{"compound": "rubidium cyanamide", "space_group": "C2/m", "system": "neutral rubidium monovacancy, 35-atom cell", "method": "SOGGA11", "total magnetic moment per cell [Bohr magnetons]": 1, "maximum atom-resolved spin moment [Bohr magnetons]": 0.062}
{"compound": "RhCoCu2Al6(11-20) slab", "space_group": "P3m1", "system": "6.1 Å film", "method": "DFT (PBEsol)", "near-Fermi-level density of states (DOS, window half-width ≈ 0.2 eV) [states/eV per atom]": 0.571}
{"compound": "CaMgAl4", "space_group": "F-43m", "method": "DFT (PBEsol)", "Hill-averaged Poisson ratio": 0.311}
{"compound": "VTaO4", "space_group": "P21/c", "system": "(010) surface, 9.4 Å film", "method": "DFT (PBEsol)", "surface energy γ [J m⁻²]": 1.21}
{"compound": "BaCa2Mg(1 1 0) slab", "space_group": "P4/mmm", "system": "11.1 Å film", "method": "DFT (PBEsol)", "workfunction [eV]": 2.67}
{"compound": "TaW2Mo", "system": "(010)-oriented film, about 11 Å thick (on the ordered crystal's own axes), with Ru for the outermost Mo", "method": "DFT (PBEsol)", "near-Fermi-level density of states (DOS, window half-width ≈ 0.2 eV) [states/eV per atom]": 0.627}
{"compound": "CaZnIn5", "space_group": "P4/mmm", "system": "lead at the indium position (12-fold site), 1 in 20", "method": "SG4", "remark": "doubtful: it includes the strain energy of another functional's geometry", "substitution energy [eV]": 0.01}
{"compound": "InHBr(0 0 1) slab", "space_group": "C2/m", "system": "8.9 Å film", "method": "MVS", "ionization energy [eV]": 5.54}
{"compound": "CaPd2Au4", "space_group": "I4/mmm", "method": "r2SCAN-L", "volume per atom [Å3/atom]": 19.0}
{"compound": "SrAu4ZnIn", "system": "(100)-oriented film, about 7 Å thick, with Cu for the outermost Au", "method": "DFT (PBEsol)", "avg. NN distance r_NN [Å]": 2.623, "geometric thickness (center to center of the outermost atoms) [Å]": 5.519, "nearest-neighbor distance between a substituted site and the rest of the film [Å]": 2.521}
{"compound": "Y2ScAlN4", "space_group": "C2/m", "system": "(010) surface, 4.9 Å film", "method": "DFT (PBEsol)", "surface energy γ [J m⁻²]": 2.45}
{"compound": "Rh4Zn3Sb", "space_group": "I4/mmm", "method": "r2SCAN meta-GGA", "length of lattice vector a [Å]": 4.323, "c lattice constant [Å]": 12.08}
{"compound": "TiRu3RhAl3", "space_group": "P4mm", "method": "SevenNet-0 (machine-learned potential)", "Hill shear modulus [GPa]": 64.01, "Hill-averaged Young's modulus [GPa]": 174.1, "C11 [GPa]": 284.8, "C12 [GPa]": 166.6, "C13 [GPa]": 165.5, "C33 [GPa]": 297.7}
{"compound": "ZrCd3", "space_group": "Pm-3m", "method": "SevenNet-0 (machine-learned potential)", "volume per atom [Å3/atom]": 21.8, "experimental value": "ZrCd3 (P4/mmm): volume 20.99 Å³/atom (diffraction)"}
{"compound": "strontium dioxide(1 0 0) slab", "space_group": "Immm", "system": "10.5 Å film", "method": "r2SCAN meta-GGA", "ionization energy [eV]": 3.36}
{"compound": "CrNi2", "space_group": "I4/mmm", "system": "neutral Cr vacancy, 27-atom cell", "method": "r2SCAN meta-GGA", "near-Fermi-level density of states (DOS, window half-width ≈ 0.4 eV) [states/eV per atom]": 1.145}
{"compound": "Ta2NiAl3", "space_group": "R-3m", "system": "copper at the nickel position, 1 in 4", "method": "r2SCAN+SOC", "near-Fermi-level density of states (DOS, window half-width ≈ 0.4 eV) [states/eV per atom]": 0.457}
{"compound": "Ga7As4Sb3", "space_group": "Cm", "system": "neutral Sb vacancy (site 3 of 3), 28-atom cell, from the pure elements", "method": "DFT-LDA", "remark": "doubtful: it includes the strain energy of another functional's geometry", "defect formation enthalpy ΔH_f [eV]": 3.03}
{"compound": "LaIrAl3", "system": "(100) film, about 9 Å thick", "method": "HISS+SOC", "computed E_g [eV]": 0.00}
{"compound": "Au9AgIn2", "space_group": "P4/mmm", "method": "WC", "near-Fermi-level density of states (DOS, window half-width ≈ 0.4 eV) [states/eV per atom]": 0.312}
{"compound": "GdFeO3-type YVO3", "system": "bromine at the oxygen position (4-fold site), 1 in 24", "method": "r2SCAN meta-GGA", "total magnetic moment per cell [Bohr magnetons]": 17, "maximum atom-resolved spin moment [Bohr magnetons]": 1.762}
{"compound": "indium(II) telluride", "space_group": "R-3m", "method": "HSE06+D3", "effective mass of electrons [m₀]": 0.10, "experimental value": "InTe (tetragonal, I4/mcm): electron mass 0.09 m_e"}
{"compound": "TiCu2", "space_group": "Fd-3m", "system": "vanadium at the titanium position, 1 in 8", "method": "PBEsol+DMFT", "long-time d-shell moment in the paramagnet (maximum over sites) [Bohr magnetons]": 3.175, "maximum equal-time d-shell moment [Bohr magnetons]": 3.408}
{"compound": "Ga7AlAs8", "space_group": "Fmm2", "system": "Zn substituting for Ga (site 2 of 3), 1 in 14", "method": "DFT (PBEsol)", "remark": "doubtful", "substitution energy [eV]": 0.60}
{"compound": "Bi4SeS2", "space_group": "C2/m", "method": "rev-vdW-DF2", "length of lattice vector a [Å]": 7.306, "cell parameter along the b axis [Å]": 4.245, "c lattice constant [Å]": 13.37, "crystallographic density D_x [g/cm^3]": 7.981, "avg. NN distance r_NN [Å]": 2.906, "average distance from Se to its 3 nearest neighbors [Å]": 3.082}
{"compound": "ZnInGa", "system": "(001)-oriented film, about 12 Å thick (on the ordered crystal's own axes), with Pb for the outermost Ga", "method": "HSE03", "computed E_g [eV]": 0.00}
{"compound": "Ba2Au4ZnGa3", "space_group": "C222", "system": "Si substituting for Ga (4-fold site), 1 in 9", "method": "r2SCAN meta-GGA", "length of lattice vector a [Å]": 6.614, "cell parameter along the b axis [Å]": 6.626, "c lattice constant [Å]": 10.34, "mean dopant–neighbour distance over the 4 closest atoms [Å]": 2.573, "relative change in volume per atom [%]": -0.702}
{"compound": "Nb2Pt9Au", "space_group": "P4/mmm", "system": "tantalum at the niobium position, 1 in 8", "method": "HSE06 hybrid DFT", "remark": "doubtful: it includes the strain energy of another functional's geometry", "substitution energy [eV]": -0.34}
{"compound": "MnRu5Al10", "space_group": "I4mm", "method": "PET-OMat-S (machine-learned potential)", "volume per atom [Å3/atom]": 13.9}
{"compound": "K2FeC4O4", "space_group": "Fddd", "system": "rhenium at the iron position, 1 in 4", "method": "r2SCAN+rVV10", "total magnetic moment per cell [Bohr magnetons]": 1, "maximum atom-resolved spin moment [Bohr magnetons]": 0.042}
{"compound": "Ti2SbTe2", "space_group": "R-3m", "system": "2D sheet, 2 layers", "method": "rVV10", "near-Fermi-level density of states (DOS, window half-width ≈ 0.2 eV) [states/eV per atom]": 0.739}
{"compound": "CaMgAsO4F", "space_group": "C2/c", "system": "bismuth at the calcium position, 1 in 4", "method": "DFT (PBEsol)", "total magnetic moment per cell [Bohr magnetons]": 1, "maximum atom-resolved spin moment [Bohr magnetons]": 0.251}